{"formula": "CuHg2GaTe3S", "sg": "Cm, no. 8", "case": "+2.4% biaxial strain in the (001) plane", "xc": "r2SCAN meta-GGA", "volume [Å³/atom]": 29.2}
{"formula": "manganese platinum germanide (Mn2PtGe)", "sg": "P4/mmm, no. 123", "xc": "HSE12", "volume [Å³/atom]": 15.7}
{"formula": "BaLuO2Cl", "sg": "P4mm, no. 99", "xc": "BLYP", "volume [Å³/atom]": 23.8}
{"formula": "Hg2SSe", "sg": "P63mc", "xc": "Stillinger-Weber (force field)", "volume [Å³/atom]": 26.6}
{"formula": "CSbO3", "sg": "R-3m, no. 166", "xc": "rVV10", "volume [Å³/atom]": 13.3}
{"formula": "ZrPtRuZn", "sg": "F-43m", "xc": "MS-B86bl", "volume [Å³/atom]": 15.7}
{"formula": "MoSi2C3", "sg": "P63mc", "xc": "r2SCAN meta-GGA", "volume [Å³/atom]": 11.2}
{"formula": "ε-Ti2N", "sg": "P42/mnm, no. 136", "case": "-2% biaxial strain in the (110) plane", "xc": "GFN1-xTB (tight binding)", "volume [Å³/atom]": 12.2, "experiment": "unstrained Ti2N (P42/mnm): volume = 12.37 Å³/atom (diffraction)"}
{"formula": "Nb2GeC MAX phase", "sg": "P63/mmc, no. 194", "xc": "GGA-PBEsol", "volume [Å³/atom]": 14.1}
{"formula": "nickel tin antimonide (Ni2SnSb)", "sg": "P-6m2, no. 187", "xc": "optB86b-vdW", "volume [Å³/atom]": 17.2}
{"formula": "yttrium niobium oxide (YNbO4)", "sg": "P2/c, no. 13", "case": "+2.4% uniaxial strain along [100]", "xc": "CHGNet 0.3.0 (machine-learned potential)", "volume [Å³/atom]": 12.8, "experiment": "unstrained YNbO4 (C2/c): volume = 12.36 Å³/atom (diffraction)"}
{"formula": "hafnium zirconium tin nitride (HfZrSnN)", "sg": "P-6m2, no. 187", "xc": "GGA-PBEsol", "volume [Å³/atom]": 16.6}
{"formula": "barium indium oxide (Ba3In4O9)", "sg": "R-3, no. 148", "xc": "GGA-PBEsol", "volume [Å³/atom]": 15.3}
{"formula": "cesium yttrium sulfide (CsYS2)", "sg": "P63/mmc, no. 194", "xc": "r2SCAN meta-GGA", "volume [Å³/atom]": 29.1}
{"formula": "ordered GeAs0.25P0.75", "sg": "I4mm, no. 107", "xc": "r2SCAN meta-GGA", "volume [Å³/atom]": 18.5}
{"formula": "ScSbF6", "sg": "C2/m, no. 12", "xc": "SevenNet-0 (machine-learned potential)", "volume [Å³/atom]": 19.0}